Calculated properties

Compound & Symmetry & Method & Remark & Bulk over shear modulus & Longitudinal sound speed [km/s] & Transverse sound speed [km/s] & Mean sound speed [km/s] & Debye temperature [K] & Minimum lattice thermal conductivity [W/(m K)] & experiment \\
\hline
HgAsP & No. 160 & r2SCAN+rVV10 & - & 1.92 & 2.72 & 1.51 & 1.68 & 172 & 0.38 & - \\
TiNb(PO4)3 & No. 161 & r2SCAN & - & 2.15 & 7.27 & 3.89 & 4.35 & 538 & 1.4 & - \\
ZrCu4In & No. 216 & r2SCAN & metallic, and in good metals electrons carry most of the heat & 3.26 & 4.75 & 2.22 & 2.50 & 304 & 0.86 & - \\
Zr3Ni2AuAl3 & No. 189 & r2SCAN & metallic, and in good metals electrons carry most of the heat & 2.08 & 5.67 & 3.07 & 3.43 & 399 & 1.0 & - \\
La5Si3N9 & No. 64 & r2SCAN & - & 1.81 & 6.38 & 3.60 & 4.00 & 490 & 1.3 & - \\
Ca2LaBiO6 & No. 148 & r2SCAN & - & 1.99 & 5.80 & 3.18 & 3.55 & 425 & 1.1 & - \\
C6H10N8O8Zn3 & No. 14 & r2SCAN+rVV10 & - & 2.14 & 4.32 & 2.32 & 2.59 & 357 & 1.1 & - \\
Ca4Zn3 & No. 166 & r2SCAN & metallic, and in good metals electrons carry most of the heat & 1.61 & 4.14 & 2.41 & 2.68 & 263 & 0.54 & - \\
AgNiIrF6 & No. 163 & r2SCAN+U & - & 3.58 & 3.56 & 1.61 & 1.81 & 223 & 0.64 & - \\
Ba3CrTa2O9 & No. 12 & r2SCAN+U & - & 1.77 & 5.69 & 3.23 & 3.59 & 444 & 1.2 & - \\
Pd8In2Bi & No. 123 & r2SCAN & metallic, and in good metals electrons carry most of the heat & 3.05 & 4.28 & 2.04 & 2.30 & 265 & 0.70 & - \\
Bi3GaS6 & No. 36 & r2SCAN+rVV10 & - & 3.01 & 3.80 & 1.82 & 2.05 & 211 & 0.49 & - \\
Y2RhPt3Ga4 & No. 115 & r2SCAN & metallic, and in good metals electrons carry most of the heat & 5.97 & 4.08 & 1.51 & 1.71 & 194 & 0.57 & - \\
LaRh2Al2 & No. 139 & r2SCAN & - & 2.89 & 4.93 & 2.40 & 2.70 & 301 & 0.76 & - \\
orthorhombic MgSiN2 & Pna21 & r2SCAN & - & 1.64 & 10.4 & 6.01 & 6.67 & 904 & 2.6 & longitudinal speed of sound 10.33 km/s (polycrystal), transverse speed of sound 5.99 km/s (polycrystal), mean speed of sound 6.65 km/s (polycrystal), Debye temperature 900 K (polycrystal, from elastic constants) \\
CuZnAs2O7 & No. 14 & r2SCAN & - & 2.65 & 5.83 & 2.92 & 3.28 & 425 & 1.2 & - \\